Computed values

Ag4HgGe2S7 (Cc); DFT-r2SCAN; electronic permittivity by r2SCAN 7.19
Sb3NF6 (R3); r²SCAN+rVV10; density 4.44 g/cm³; energy above competing phases 85 meV/atom; cohesive energy 3.75 eV/atom
CdCO3·H2O (C2/c); r²SCAN+rVV10; formation energy -1.30 eV per atom
aluminum nitride; HSEsol; volume 10.2 Å³ per atom [measured: volume = 10.43 Å³/atom (diffraction)]
Ba28In24OSe19 (Cm), (001) surface; r²SCAN+rVV10; surface energy 0.36 J/m²
Pt4Ag6F (P2/m); DFT-PBEsol; formation energy -0.12 eV per atom
Ta16Au3C8Sb3 (Imm2); DFT-r2SCAN; bulk modulus 207 GPa
LiHf4Ta14Re16Bi4 (Amm2); DFT-r2SCAN; formation energy -0.43 eV per atom